First-principles data

w-boron nitride by GW (G0W0@PBE) → computed direct gap E_g,dir 10.22 eV; vs experiment: BN (hexagonal (layered), P63/mmc): smallest direct gap = 6.42 eV (film, 300 K, photocurrent excitation spectroscopy)
zinc silicon nitride (P3m1, no. 156) by PBE → cell parameter a 3.076 angstrom, lattice parameter c 5.266 angstrom, density 4.675 g cm⁻³, nearest-neighbor distance averaged over all atoms 1.795 angstrom, shortest Zn nearest-neighbour distance 1.956 angstrom, distance from Zn to its farthest first-shell neighbor 2.118 angstrom
ZrNiGe2Si2 (F222) by PBE → enthalpy of formation -0.12 eV/atom
NiTiSi2 (P4/mmm, no. 123) by SevenNet-l3i5 (machine-learned potential) → arithmetic mean of the Voigt and Reuss shear moduli 51.13 GPa, modulus of elasticity (Hill average) 135.3 GPa, C11 186.3 GPa, C12 79.84 GPa, C13 111.4 GPa, C33 176.9 GPa
Cu4Nb2TiTa (P4mm, no. 99), at 8 GPa by LDA (VWN) → computed electronic band gap 0.00 eV
HfPtSe4 (P2/m) by r²SCAN+D3(BJ) → direction-averaged hole mass m_h (harmonic mean) 0.381 m_0
ordered BaZr0.5Ti0.5O3 (P4/mmm, no. 123), -2% uniaxial strain along [110] by rigid-ion Morse (force field) → mean atomic volume 13.7 Å³ per atom
Pt5Ca (P6/mmm, no. 191) by LDA → mean density of states in a window of roughly ±0.2 eV centred on E_F 0.555 states/eV per atom
AlB3N4 (C2/m, no. 12), -0.5% biaxial strain in the (001) plane by r²SCAN+rVV10 (remark: doubtful: the cell may not be fully relaxed) → direction-averaged hole mass m_h (harmonic mean) 1.420 m_0, strain energy per atom 1.008 meV per atom
zinc monoxide, two-dimensional structure by CHGNet 0.3.0 (machine-learned potential) → highest zone-center phonon frequency of the computed cell 534.6 cm⁻¹
gallium monoarsenide, +3% shear strain between [110] and [001] by LDA → min. optical phonon freq. at Γ (imag. as negative) 269.0 cm⁻¹
gallium monophosphide (R-3m, no. 166), +1% biaxial strain in the (11-20) plane by r2SCAN → strain energy per atom 2.403 meV per atom, direction-averaged in-plane stress σ_ip (positive for tension) 1.863 GPa